Simulation summary

Formula & Symmetry & Case & measured & Method & Remark & Result \\
\hline
Al$_{10}$Ni$_3$Rh$_2$ & P4/mmm, #123 & neutral Al vacancy (V$_{\mathrm{Al}}$) (next to 6 Al and 4 Ni), 30-atom supercell & - & PBEsol & - & density of states within about 0.4 eV of the Fermi level 0.413 states/eV per atom \\
PdCoSi$_2$ & P2$_1$, #4 & - & - & LDA & - & calculated band gap 0.00 eV \\
tantalum pentoxide (Ta$_2$O$_5$) & Cmmm, #65 & (010) surface plane, 19.5 Å thick & - & PBE & doubtful: it includes the strain energy of another functional's geometry & surface energy 0.53 J/m2 \\
barium disulfide (BaS$_2$) & Cmmm, #65 & (100) surface plane, 6.5 Å thick & - & PBEsol+D3 & doubtful: it includes the strain energy of another functional's geometry & surface energy 1.04 J/m2 \\
Cd$_2$SSe & P3m1, #156 & As substitutional on S (As$_{\mathrm{S}}$) (site 2 of 2), with 25% arsenic & - & PBE+D3(BJ) & doubtful & net spin moment of the cell 0.177 μB; largest spin moment on one atom 0.050 μB \\
CuPt-ordered InAlP2 & R3m & - & Al0.5In0.5P (alloy, F-43m): smallest direct gap 2.69 eV (film, 5 K) & PBEsol & - & calculated smallest direct gap 1.364 eV \\
niobium pentoxide (Nb$_2$O$_5$) & Pmmn, #59 & (010) surface plane, 6.4 Å thick & - & PBE & - & surface energy 0.61 J/m2 \\
PtHfSi & Pnma, #62 & (010) surface plane, 5.8 Å thick & - & PBEsol & - & surface energy 2.51 J/m2 \\
antimony telluride (Sb$_2$Te$_3$) & R$\bar{3}$m, #166 & nanosheet, 3L & - & r²SCAN+rVV10 & - & ionization energy 4.59 eV \\
β-gallium oxide & C2/m, #12 & (100) surface plane, 11.9 Å thick & - & PBE+D3 & doubtful: it includes the strain energy of another functional's geometry & surface energy 0.69 J/m2 \\
Sn$_2$CdZnO$_6$ & R3, #146 & - & - & HSE06@PBE & - & calculated band gap 2.91 eV \\
MoWS$_4$ & - & In substitutional on W (In$_{\mathrm{W}}$) in a sheet, 1 out of 6 & - & PBE & - & lattice constant a 3.233 Å; lattice constant b 5.608 Å; height between the outermost atoms 3.180 Å; mean distance from the doped site to its 6 nearest neighbours 2.612 Å; change in area per atom 3.141 % \\
SnGe2Si3N8 & Pm & neutral N vacancy (site 8 of 8), 28-atom cell & - & LDA & doubtful & net spin moment of the cell 0.106 μB; largest spin moment on one atom 0.048 μB \\
In4TeSeS2 & Cm & sheet, 1 layer & - & PBE+D3(BJ) & - & cleavage energy 0.28 J/m2 \\
Zr$_2$Hf$_3$CN$_4$ & Cm, #8 & neutral Hf vacancy (V$_{\mathrm{Hf}}$) (site 2 of 3), 30-atom supercell & - & PBEsol & - & density of states within about 0.4 eV of the Fermi level 0.217 states/eV per atom \\
TiSiTaC$_3$ & Imm2, #44 & neutral C vacancy (V$_{\mathrm{C}}$) (next to 2 Si and 2 Ta), 30-atom supercell & - & PBE & - & density of states within about 0.4 eV of the Fermi level 0.373 states/eV per atom \\
manganese diboride (MnB$_2$) & P6/mmm, #191 & neutral C interstitial (C$_{\mathrm{i}}$), boron-rich, 24 atoms/cell & - & PET-OMat-S (machine-learned potential) & not the ground state & formation energy 4.62 eV \\
iron distannide (FeSn$_2$) & I4/mcm, #140 & - & volume 18.92 Å³/atom (295 K, diffraction) & PBEsol & not the ground state & volume 18.1 Å³/atom \\
ZnAu$_3$ & Pm$\bar{3}$m, #221 & (111) surface plane, 7.0 Å thick & - & SevenNet-l3i5 (machine-learned potential) & - & surface energy 0.64 J/m2 \\
Li6Sb2Se5S & P1 & - & - & PBEsol & - & mean distance from Se to its 5 nearest neighbours 2.614 Å \\
AlIn$_4$As$_2$Sb$_3$ & R3m, #160 & (11$\bar{2}$0) surface plane, 9.0 Å thick & - & HSEsol & - & calculated band gap 1.26 eV \\
AlBN2 & P3m1 & (11-20) surface, 8.6 Å film & - & HSE06 & - & calculated smallest direct gap 3.804 eV \\
ZnMg$_3$O$_4$ & P4/mmm, #123 & (110) surface plane, 4.2 Å thick & - & r2SCAN & - & ionization energy 5.03 eV \\
tetragonal platinum(II) oxide & - & (101) surface plane, 10.7 Å thick & - & PBEsol & - & surface energy 1.01 J/m2 \\
Ti2Pt3Se10 & P-3m1 & - & - & PBE+D3(BJ) & - & formation energy -0.65 eV/atom \\
3R-MoS2 & R3m & sheet, 4 layers & MoS2 (2H monolayer, P63/mmc): ionisation energy 6.02 eV (monolayer, UPS) & r2SCAN & doubtful & ionization energy 5.23 eV \\
Co2Cu3 & Immm & - & - & PBEsol & - & density of states within about 0.2 eV of the Fermi level 1.044 states/eV per atom; spin polarisation near the Fermi level -68.16 %; largest spin moment on one atom 1.644 μB \\
MoWSe$_2$Te$_2$ & P$\bar{6}$m2, #187 & P substitutional on Se (P$_{\mathrm{Se}}$), 1 out of 8 & - & LDA & doubtful: it includes the strain energy of another functional's geometry & substitution energy 0.97 eV \\
Cs$_4$Cl$_3$Br & Pmmm, #47 & Te substitutional on Br (Te$_{\mathrm{Br}}$), 1 out of 4 & - & LDA & - & net spin moment of the cell 1.001 μB \\
GaBiO$_3$ & C2/m, #12 & (001) surface plane, 13.8 Å thick & - & HSE06@PBE & - & calculated band gap 3.20 eV \\
Ti$_2$N$_2$ClBr & Pmm2, #25 & nanosheet, thickness 1 layer & - & PBE+D3(BJ) & - & calculated smallest direct gap 0.604 eV \\
HgCd$_2$F$_6$ & P$\bar{3}$m1, #164 & Cu substitutional on Cd (Cu$_{\mathrm{Cd}}$), 1 out of 8 & - & r2SCAN & - & lattice constant a 3.894 Å; lattice constant c 9.234 Å; mean distance from the doped site to its 8 nearest neighbours 2.287 Å; change in volume per atom -0.508 % \\